Calculated properties

Crystal, Space group, System, Method, Remark, Result, experimental value
Ga5NAs4, Imm2, "(100) surface, 7.7 Å film", LDA, -, calculated Eg^dir 1.350 eV, -
γ-titanium aluminide, "P4/mmm, #123", "titanium-site chromium, 1 out of 16", GGA-PBEsol, -, substitutional energy 1.04 eV, -
V3CrPt4, I4/mmm, -, r²SCAN, doubtful, bulk modulus 211 GPa, -
Li6FeCl8, Fm-3m, -, PBEsol+U+SOC, "doubtful: the run may have ended in a false, metastable or unconverged electronic or spin state", maximum magnitude of the site-projected orbital moment 0.560 μ_B, -
GaLaSe2, "Pmn21, #31", "neutral hydrogen interstitial, 32-atom supercell, referenced to the pure elements", HSE, doubtful: it includes the strain energy of another functional's geometry, formation energy E_f 1.15 eV, -
Co4Ga3Mn, "Pmmm, #47", "neutral gallium-site vacancy (8-fold site), 32-site supercell", optPBE-vdW, -, D(E) averaged from about 0.4 eV below to about 0.4 eV above EF 0.896 states/eV per atom; DOS spin polarization near EF 13.61 %; net spin magnetic moment per cell 18.26 μ_B; highest spin magnetic moment among all atomic sites 3.050 μ_B, -
double perovskite GeLa2MgO6, -, "oxygen-site carbon, with 16.7% carbon", HSE, -, unit-cell edge length a 5.618 Å; unit-cell parameter c 13.67 Å; average bond length at the dopant site (2 nearest neighbors) 2.099 Å; relative variation of the volume per atom 6.572 %, -
Al4Cu2Ir2Ru, "C2, #5", "ruthenium-site iron, 1 out of 4", BLYP, doubtful: it includes the strain energy of another functional's geometry, substitutional energy -0.56 eV, -
CdSbTl, "Pnma, #62", "neutral cadmium-on-thallium antisite, 24-atom supercell, referenced to the pure elements", GGA-PBEsol, -, formation energy E_f 0.62 eV, -
Mg4In2N, I41/amd, "(110) surface, 7.7 Å film", HSE, doubtful, D(E) averaged from about 0.2 eV below to about 0.2 eV above EF 0.342 states/eV per atom, -
Ag5Al3, R3m, "Si substituting for Al (site 1 of 3), 1 in 12", PET-OMat-S (machine-learned potential), -, substitutional energy 0.59 eV, -
AuPd2V (11-20), "R3m, #160", 6.9 Å thin film, GGA-PBEsol, -, surface energy σ 1.85 J/m², -
monoclinic tungsten trioxide, "P21/c, #14", -, LAK, doubtful: it includes the strain energy of another functional's geometry, ΔHf -2.38 eV atom⁻¹, formation enthalpy -842.9 kJ/mol
InO3Sb (11-20), "R3m, #160", 8.9 Å thin film, MACE-MPA-0 (machine-learned potential), -, surface energy σ 0.71 J/m², -
CoPRh (100), "P4/nmm, #129", 3.5 Å thin film, r2SCAN+SOC, -, D(E) averaged from about 0.2 eV below to about 0.2 eV above EF 0.538 states/eV per atom; highest spin magnetic moment among all atomic sites 1.158 μ_B; maximum magnitude of the site-projected orbital moment 0.055 μ_B, -
BaYAg2, P4/mmm, -, r²SCAN, -, unit-cell edge length a 3.800 Å; unit-cell parameter c 7.814 Å; volumetric mass density 6.503 g cm⁻³; mean nearest-neighbour (NN) spacing 3.195 Å; shortest interatomic distance d_min 3.049 Å, -
NNbTa (010), "P21/m, #11", 7.7 Å thin film, GGA-PBEsol, -, D(E) averaged from about 0.2 eV below to about 0.2 eV above EF 0.628 states/eV per atom, -
CdSe (cadmium selenide), "P42/mnm, #136", "(001) facet, 6.5 Å thin film", HSEsol, -, calculated band gap 2.18 eV, "bulk CdSe (hexagonal, point group 6mm): band gap 1.67 eV (single crystal, 298 K, direct)"
IrRhW, "P21/m, #11", -, HISS, -, D(E) averaged from about 0.2 eV below to about 0.2 eV above EF 0.433 states/eV per atom, -
BaCu2P2, "P4/nmm, #129", "neutral barium-site vacancy, 30-site supercell", r²SCAN, -, D(E) averaged from about 0.4 eV below to about 0.4 eV above EF 0.415 states/eV per atom, -
Ge2Sn2Y3, "Cmcm, #63", -, r²SCAN, -, D(E) averaged from about 0.4 eV below to about 0.4 eV above EF 0.341 states/eV per atom; enthalpy of mixing ΔH_mix from the Cmcm end members Y3Ge4 and Y3Sn4 -1.943 meV per atom, -
ordered Cd0.5Hg0.375Zn0.125S, "Pm, #6", "neutral mercury-on-cadmium antisite (site 3 of 4), 32-site supercell", BEEF-vdW, -, calculated largest Eg near the Fermi energy 0.501 eV; calculated HOMO-LUMO gap 0.501 eV, -
ClI2InPb, "Cmcm, #63", -, r2SCAN+rVV10, -, harmonic average of the effective mass of holes over crystal directions 0.646 mₑ, -
CuZn2WO6, P1, "neutral O vacancy (site 5 of 6), 30-atom cell", GGA-PBEsol, -, calculated largest Eg near the Fermi energy 0.822 eV; calculated HOMO-LUMO gap 0.000 eV, -
Si2TaZr2, "P4/mbm, #127", -, SevenNet-l3i5 (machine-learned potential), -, bulk modulus 152 GPa, -
orthorhombic cadmium diphosphide, -, "cadmium-site iron, with 12.5% iron", HSE, -, unit-cell edge length a 9.880 Å; lattice constant b 5.407 Å; unit-cell parameter c 5.180 Å; average bond length at the dopant site (4 nearest neighbors) 2.472 Å; relative variation of the volume per atom -1.711 %, -
hcp iron, -, "substitutional silver, 1 out of 36", r²SCAN, "doubtful: the cells may be in different spin or electronic states, so their differences needn't come from the stated change", average bond length at the dopant site (12 nearest neighbors) 2.653 Å, -
Ni3Pt4Si8Ti, "Pm, #6", -, r²SCAN, -, unit-cell edge length a 5.973 Å; lattice constant b 3.490 Å; unit-cell parameter c 10.81 Å, -
Fe3MnSe4, "P-42m, #111", "selenium-site arsenic, 1 out of 16", HSE, doubtful: it includes the strain energy of another functional's geometry, substitutional energy 2.47 eV, -
L12 FePd3, "Pm-3m, #221", -, HSE03, -, calculated band gap 0.00 eV, "band gap 0 eV (a metal, no gap)"
PtS3Se3Sn2, "P3m1, #156", "selenium-site phosphorus (site 1 of 3), 1 out of 12", LDA, "doubtful: the moment doesn't fit the electron count, so bands are partly filled on this k-mesh", net spin magnetic moment per cell 0.834 μ_B; highest spin magnetic moment among all atomic sites 0.118 μ_B, -
Se6TaTe2W3, "P-6m2, #187", "tungsten-site iron (next to 3 Se and 3 Te), 1 out of 9", r²SCAN, "doubtful: the cells may be in different spin or electronic states, so their differences needn't come from the stated change", D(E) averaged from about 0.4 eV below to about 0.4 eV above EF 0.249 states/eV per atom; DOS spin polarization near EF 33.23 %; net spin magnetic moment per cell 4.057 μ_B, -